Crystal, Symmetry, Functional, Result, measured
YMn3Si2, C2/m, r2SCAN, modulus of rigidity 56.6 GPa; modulus of elasticity in tension 137 GPa; ν 0.21; ρ 5.28 g cm⁻³; K 77.5 GPa; universal anisotropy index (5G_V/GR + KV/KR − 6) 1.6, -
rhombohedral CeAgTeSe, "R3̄m, no. 166", r2SCAN+rVV10, Ce-site μ_spin magnitude (incl. SOC) 0.99 μ_B, -
CsGaCr2O8, C2/m, HSE06, calculated smallest direct gap 3.96 eV; calculated fundamental gap including spin–orbit effects 3.78 eV, -
monoclinic lead bismuth ruthenium oxide PbBi₂RuO₈, "P2/m, no. 10", r2SCAN, volume 14.4 Å³ per atom, -
monoclinic magnesium hafnium zirconium nitride MgHf₃Zr₂N₆, "C2/m, no. 12", r2SCAN, dip position in the reflection spectrum 420 nm; reflectivity at the dip wavelength 13 %, -
hexagonal gadolinium rhodium aluminum germanide Gd₃RhAl₃Ge₂, "P6̄2m, no. 189", r2SCAN, imaginary dielectric function ε2 (interband only) at 3 eV 18; imaginary dielectric function ε2 (interband only) at 5 eV 9.9, -
orthorhombic Cu₂AuAl intermetallic, "Pmmn, no. 59", r2SCAN, C11 249 GPa; C12 104 GPa; C13 115 GPa; C22 236 GPa; C23 119 GPa; C33 220 GPa, -
trirutile MgTa₂O₆, -, r2SCAN shifted to the HSE06 gap, long-wavelength refractive index 2.10; electronic contribution to the dielectric constant 4.40; real part of the complex refractive index at 589 nm 2.15; birefringence in the long-wavelength limit 0.088; optical anisotropy Δn (589 nm) 0.091; Abbe coefficient 29, "refractive index = 2.18 (along c, direct focusing in a polarizing microscope)"
NaAsP2O8, C2/m, HSE06, calculated smallest direct gap 4.56 eV; calculated fundamental gap including spin–orbit effects 4.56 eV, -
monoclinic potassium titanium tin chloride KTiSn₂Cl₈, "P2/m, no. 10", r2SCAN+U+rVV10, hole effective mass mh* at 6° to the [101] axis 4.7 m0; hole effective mass mh* at 8° to the [101̄] axis 40 m0; mh* (∥ b) 40 m0, -
U6Fe16Si7C, Fm-3m, r2SCAN, density of states at the Fermi energy 0.87 per eV per atom, -
monoclinic barium chromium niobium oxide BaCr₂Nb₂O₁₁, "C2, no. 5", r2SCAN+U, abs(CQ) for Cr 27.7 MHz; highest nuclear quadrupole resonance frequency of chromium 15.2 MHz; electric field gradient Vzz at Nb 2.78 ×10²¹ V/m²; asymmetry parameter of the electric field gradient at Nb 0.87; abs(CQ) for Nb 21.5 MHz; highest nuclear quadrupole resonance frequency of niobium 3.35 MHz, -